compound, symmetry, experimental value, functional, remark, net spin moment [μB per atom]
kotoite-type Ni3(BO3)2, -, -, r2SCAN+D3, D3 may have made this false; in its own antiferromagnetic order, 0.00
hexagonal Pd2Ge, P-62m, -, BEEF-vdW, -, 0.00
CuFeSe2, P-42m, -, optB88-vdW, in its own antiferromagnetic order, 0.00
1T-NiTe2, -, -, vdW-DF2, -, 0.00
KEuGeS4, P21, -, HSE06, -, 0.86
EuWO4, I41/a, -, PBEsol, -, 1.17
BaSm2CuO5, Pnma, -, r2SCAN+D4, in its own antiferromagnetic order; 4f moments left out, 0.00
TmNi2B2C, I4/mmm, -, r2SCAN0, 4f moments left out, 0.03
Na2IrO3, C2/m, -, HSEsol, -, 0.17
Ni2NbAl, Fm-3m, -, B3LYP, -, 0.00
CsMnBr3, P63/mmc, -, r2SCANh, in its own antiferromagnetic order, 0.00
K2Mn(SO4)2·2H2O, P-1, -, BEEF-vdW, in its own antiferromagnetic order, 0.00
filled skutterudite PrFe4P12, -, -, AM05, 4f moments left out, 0.00
siderite (FeCO3), R-3c, -, RPBE, in its own antiferromagnetic order, 0.00
A15 Cr3Ga, -, -, r2SCAN+D3, in its own antiferromagnetic order, 0.00
monoclinic Bi3FeMo2O12, -, -, HSEsol, in its own antiferromagnetic order, 0.00
rocksalt VN, Fm-3m, -, r2SCAN+rVV10, in its own antiferromagnetic order, 0.00
orthorhombic CrAs, -, "CrAs (zincblende, F-43m): saturation moment per atom = 1.5 μB (film, 300 K, epitaxial on GaAs(001), field in plane, SQUID magnetometry)", r2SCANh, in its own antiferromagnetic order, 0.00
CeWO4Cl, Pc, -, HSE06, in its own antiferromagnetic order, 0.00
beta-Ti3Au, -, -, r2SCAN-L, -, 0.00
C15 CeAl2, -, -, LAK, in its own antiferromagnetic order, 0.00
MnGeO3, Pbca, -, LAK, in its own antiferromagnetic order, 0.00
rocksalt UN, -, -, HSE06, -, 0.12
D03 Fe3Si, -, saturation moment per atom = 1.2 μB (saturation magnetization), PBE+D3, -, 1.21
TaCl3, C2/m, -, LDA, -, 0.00
spinel FeCr2S4, Fd-3m, saturation moment per atom = 0.214 μB (spinel), optB88-vdW, -, 0.29
CeRh3, Pm-3m, -, vdW-DF2, -, 0.00
skutterudite CeRu4Sb12, -, -, RPBE, in its own antiferromagnetic order, 0.00
Ni2HfGa, Fm-3m, -, r2SCAN0, -, 0.05
B2 HfCo, Pm-3m, -, r2SCAN+D4, -, 0.48
tetragonal Nb5Ge3, -, -, SCAN, -, 0.00
EuPd2Si2, I4/mmm, -, rVV10, in its own antiferromagnetic order, 0.00